Computed values

CoAl4As4Se (R3m)
functional: HSE06
largest spin moment on one atom: 2.599 μB

trigonal LiRuF6 (P312, no. 149), -1.2% biaxial strain in the (0001) plane
functional: DD-RSH-CAM
largest spin moment on one atom: 2.104 μB

rhombohedral MnPtF6 (R-3, no. 148), +3% uniaxial strain along [11-20], other dimensions held
functional: AM05
largest spin moment on one atom: 4.455 μB

BaNi2Pb2O7 (I4/mmm), on the lattice of BaNi2Sn2O7
functional: HSE06
largest spin moment on one atom: 1.750 μB

triclinic Ba2LaRuO6 (P-1, no. 2)
functional: r2SCAN+SOC
remark: not the ground state
largest spin moment on one atom: 2.093 μB
largest orbital moment on one atom, in size: 0.022 μB
experiment: ordered moment = 1.96 μB (powder, for Ru, neutron diffraction)

monoclinic Mn4S3Te (Cm, no. 8)
functional: r²SCAN
remark: not the ground state
largest spin moment on one atom: 4.550 μB

wolframite-type NiMoO4 (P2/c, no. 13), -3% biaxial strain in the (001) plane, other dimensions held
functional: r²SCAN
remark: not the ground state
largest spin moment on one atom: 1.604 μB
energy relative to the unstrained cell: 24.16 meV/atom
mean in-plane stress, positive in tension: -13.26 GPa
experiment: unstrained NiMoO4 (C2/m): ordered moment = 1.45 μB (for Ni, 1.5 K, neutron powder diffraction)

monoclinic Na2LiCe3S6 (C2/m, no. 12)
functional: AM05
largest spin moment on one atom: 0.911 μB

cubic double perovskite Sr2MnWO6
functional: HSE12s
largest spin moment on one atom: 4.410 μB
experiment: Sr2MnWO6 (P21/c): ordered moment = 4.54 μB (for Mn, 2.4 K, neutron powder diffraction)

rhombohedral Ba2ScRuO6 (R-3m, no. 166), on the lattice of Ba2LaRuO6
functional: HSE06
remark: doubtful: differences from other cells or methods may come from unequal k-meshes, smearings or other settings
largest spin moment on one atom: 1.739 μB
experiment: unstrained Ba2ScRuO6 (Fm-3m): ordered moment = 2.04 μB (for Ru, 3 K, neutron powder diffraction)

monoclinic CuC4N2H4Cl2 (C2/m, no. 12)
functional: vdW-DF
largest spin moment on one atom: 0.486 μB

orthorhombic MnSiO3 (Pmma, no. 51)
functional: r²SCAN
remark: not the ground state
largest spin moment on one atom: 4.518 μB

rhombohedral VGaO3 (R-3, no. 148), on the lattice of VAlO3
functional: MS-B86bl
largest spin moment on one atom: 1.833 μB

NiPtCl6 (R-3)
functional: BLYP
largest spin moment on one atom: 1.330 μB

orthorhombic ZnVAlO4 (Imma, no. 74)
functional: HISS
largest spin moment on one atom: 1.661 μB

triclinic MnNbVO6 (P1, no. 1), on the lattice of CuNbVO6
functional: HSE06
largest spin moment on one atom: 3.525 μB

tetragonal ErSeF (P4/nmm, no. 129)
functional: HSE12s
largest spin moment on one atom: 2.796 μB

BaSr2NiO4 (C2/c), at 5 GPa
functional: GGA-PBEsol
largest spin moment on one atom: 1.219 μB

rhombohedral CrF3 (R-3c, no. 167)
functional: HISS
largest spin moment on one atom: 2.591 μB
experiment: ordered moment = 3 μB (rhombohedral VF3 type, for Cr, neutron diffraction)

tetragonal Ag3UO4 (I4/mmm, no. 139)
functional: r2SCAN+SOC
largest spin moment on one atom: 1.046 μB
largest orbital moment on one atom, in size: 0.505 μB

rhombohedral CsErS2 (R-3m, no. 166), +1.2% biaxial strain in the (0001) plane
functional: HSE06
largest spin moment on one atom: 2.961 μB

hexagonal NdHI2 (P6_3/mmc, no. 194)
functional: r2SCAN+SOC
remark: doubtful: the cells may be in different spin or electronic states, so their differences needn't come from the stated change
largest spin moment on one atom: 2.694 μB
largest orbital moment on one atom, in size: 0.617 μB

Cu2MnSiSe4 (I-42m), +1.6% biaxial strain in the (001) plane
functional: rMGGAC
largest spin moment on one atom: 4.472 μB

orthorhombic CuSiO3 (Pmma, no. 51), +0.5% biaxial strain in the (001) plane
functional: vdW-DF-C09
remark: not the ground state
largest spin moment on one atom: 0.613 μB